DFT results

Within DFT (PBE), SiC7 (P-43m) (+2% biaxial strain in the (001) plane) is found to have an atomic volume of 7.1 A^3/atom.
Within GFN1-xTB (tight binding), AuC$_6$ (P6/mmm) (pressurized to 9 GPa) (remark: doubtful: it relaxed to a cell whose proportions differ from the given one's by over 8%) is found to have an atomic volume of 11.1 A^3/atom.
Ge$_{11}$C (P3m1) was studied in PET-OMat-S (machine-learned potential), where its atomic volume equals 22.0 A^3/atom.
Within DFT-LDA, MgCd2STe2 (Imm2) (+3% biaxial strain in the (100) plane) is found to have an atomic volume of 29.8 A^3/atom.
B$_4$SbP$_3$ (P-43m) (under biaxial strain of +1% in the (110) plane) was studied in DFT (PBE), where its atomic volume equals 13.5 A^3/atom.
Al$_2$CuAg (P-6m2) (under biaxial strain of -1% in the (0001) plane) was studied in r2SCAN meta-GGA, where its atomic volume equals 14.6 A^3/atom.
Within DFT (PBE), SnSi$_4$C$_2$Ge$_3$ (Cm) is found to have an atomic volume of 17.4 A^3/atom.
Within DFT-LDA, CuS (P6$_3$mc) is found to have an atomic volume of 16.4 A^3/atom. Measurements on CuS (P63/mmc) find a volume of 16.82 Å³/atom (55 K, diffraction).
Ba3TaTi2O9 (Cmmm) (-0.5% uniaxial strain along [001]) was studied in SevenNet-l3i5 (machine-learned potential), where its atomic volume equals 13.6 A^3/atom.
IrNiSi (Amm2) was studied in MACE-MPA-0 (machine-learned potential), where its atomic volume equals 12.9 A^3/atom.
SnSrS$_3$ (R3m) was studied in PET-MAD-S 1.6 (machine-learned potential), where its atomic volume equals 24.2 A^3/atom.
VTaO$_5$ (Pm) was studied in DFT (PBEsol), where its atomic volume equals 12.3 A^3/atom. Measurements on VTaO5 (Pnma) find a volume of 16.19 Å³/atom (diffraction).